{"compound": "Cs2NaLi2Br5", "space_group": "P1", "system": "+3% uniaxial strain along [100], other dimensions held", "method": "HSE", "calculated band gap [eV]": 5.38}
{"compound": "SrPtAl2", "space_group": "P21/m", "system": "on the lattice of SrFeAl2", "method": "r²SCAN", "electronic DOS in a window of about ±0.4 eV centered on the Fermi energy [states/eV per atom]": 0.443, "arithmetic mean of the Voigt and Reuss shear moduli [GPa]": 37.26, "isotropic Young's modulus in the Voigt–Reuss–Hill (VRH) scheme [GPa]": 93.95, "Poisson's ratio (Voigt–Reuss–Hill average)": 0.261, "longitudinal sound speed in the polycrystalline material [km/s]": 4.286, "transverse sound velocity vt of the polycrystalline aggregate [km/s]": 2.439}
{"compound": "MoWN4", "space_group": "P-6m2", "system": "+1% biaxial strain in the (11-20) plane", "method": "r²SCAN", "reciprocal of the direction-averaged inverse hole effective mass [m_e]": 0.425, "energy difference ΔE with respect to the unstrained lattice [meV/atom]": 4.890, "average in-plane stress (σxx + σyy)/2 (tensile > 0) [GPa]": 8.447}
{"compound": "GeC (germanium carbide)", "space_group": "P3m1", "system": "at 2 GPa", "method": "HSE", "unit-cell edge length a [Å]": 3.212, "unit-cell parameter c [Å]": 36.78, "ρ_calc [g/cm^3]": 5.988, "average nearest-neighbour interatomic distance [Å]": 1.967, "shortest Ge–neighbor distance in the first coordination shell [Å]": 1.967, "first-shell Ge bond distance (max.) [Å]": 1.977}
{"compound": "PdSn4", "space_group": "Ccce", "system": "+2% biaxial strain in the (001) plane", "method": "r²SCAN", "first-shell Sn bond distance (max.) [Å]": 2.826, "strain perpendicular to the (001) plane [%]": -2.726}
{"compound": "CaAg2S2", "space_group": "P-3m1", "system": "at 5 GPa", "method": "PET-MAD-S 1.6 (machine-learned potential)", "cell volume per atom [Å^3/atom]": 19.4}
{"compound": "CsI3 (caesium triiodide)", "space_group": "R-3m", "method": "RPA@r2SCAN", "heat of formation [eV per atom]": -1.03, "expt.": "CsI3 (orthorhombic, Pnma): formation enthalpy = -361 kJ/mol"}
{"compound": "La2FeRhGe4", "space_group": "Amm2", "system": "+1.5% biaxial strain in the (010) plane, other dimensions held", "method": "r²SCAN", "average nearest-neighbour interatomic distance [Å]": 2.649, "shortest La–neighbor distance in the first coordination shell [Å]": 3.256, "first-shell La bond distance (max.) [Å]": 3.750}
{"compound": "MnZn2WO6", "space_group": "P1", "system": "spins parallel", "method": "GGA-PBEsol", "net spin moment [μB/atom]": 0.50}
{"compound": "C10H6S2", "space_group": "P-1", "system": "at 1.5 GPa", "method": "LDA", "calculated band gap [eV]": 2.31}
{"compound": "Hf2V2CN3", "space_group": "Cmmm", "method": "PBEsol+DMFT", "calculated band gap [eV]": 0.00}
{"compound": "NbPt", "space_group": "Pmma", "system": "+1.5% shear strain between [001] and [100]", "method": "SevenNet-0 (machine-learned potential)", "energy difference ΔE with respect to the unstrained lattice [meV/atom]": 0.457, "shear stress σs [GPa]": 0.578}
{"compound": "RhCo3Ni2Ga6", "space_group": "I4/mmm", "system": "+3% biaxial strain in the (110) plane, other dimensions held", "method": "r²SCAN", "electronic DOS in a window of about ±0.4 eV centered on the Fermi energy [states/eV per atom]": 0.366, "spin polarization near the Fermi level [%]": 2.28, "max. atomic spin moment ms [Bohr magnetons]": 1.281, "energy difference ΔE with respect to the unstrained lattice [meV/atom]": 23.29, "average in-plane stress (σxx + σyy)/2 (tensile > 0) [GPa]": 9.512}
{"compound": "Ge3Se2Te", "space_group": "P3m1", "method": "optB88-vdW", "heat of formation [eV per atom]": -0.25}
{"compound": "CdZn3Se3Te", "space_group": "Imm2", "method": "HSE", "calculated band gap [eV]": 1.47}
{"compound": "D022 TaPd3", "system": "+1.6% uniaxial strain along [100]", "method": "r2SCAN-L", "electronic DOS in a window of about ±0.2 eV centered on the Fermi energy [states/eV per atom]": 0.374, "average band velocity magnitude at EF [10⁵ m/s]": 5.175}
{"compound": "Sr2MoRhO6", "space_group": "R-3", "method": "CHGNet 0.3.0 (machine-learned potential)", "remark": "without LO-TO splitting", "top zone-centre optical mode [cm⁻¹]": 616}
{"compound": "In5SnBi2AsTe", "space_group": "P1", "method": "r²SCAN", "ρ_calc [g/cm^3]": 6.131, "average nearest-neighbour interatomic distance [Å]": 2.771, "unit-cell edge length a [Å]": 6.584, "b [Å]": 8.045, "unit-cell parameter c [Å]": 8.049, "mean distance d_avg of the 4 nearest atoms from the Bi site [Å]": 2.918}
{"compound": "MnNiGa2", "space_group": "P4/mmm", "system": "on the lattice of MnPdGa2", "method": "WC", "net spin moment [μB/atom]": 0.59}
{"compound": "LaSr3Pd", "space_group": "I4mm", "method": "HSE", "calculated band gap [eV]": 0.00}
{"compound": "K2BiSbO4", "space_group": "C2", "method": "GGA-PBEsol", "heat of formation [eV per atom]": -1.48}
{"compound": "C22H12S2", "space_group": "P21", "system": "at 4 GPa", "method": "rMS-RPBEl", "calculated band gap [eV]": 1.30}
{"compound": "Y2Mo2O7", "space_group": "Fd-3m", "system": "at 15 GPa", "method": "r²SCAN", "unit-cell edge length a [Å]": 10.05, "ρ_calc [g/cm^3]": 6.297, "average nearest-neighbour interatomic distance [Å]": 2.042, "shortest O–neighbor distance in the first coordination shell [Å]": 1.991, "first-shell O bond distance (max.) [Å]": 2.177, "volume change [%]": -6.329, "expt.": "Y2Mo2O7 (cubic pyrochlore, Fd-3m) at ambient pressure: a = 10.23 Å (powder, diffraction refinement)"}
{"compound": "MoB", "space_group": "I41/amd", "method": "mBEEF", "cell volume per atom [Å^3/atom]": 10.1, "expt.": "volume = 10.23 Å³/atom (diffraction)"}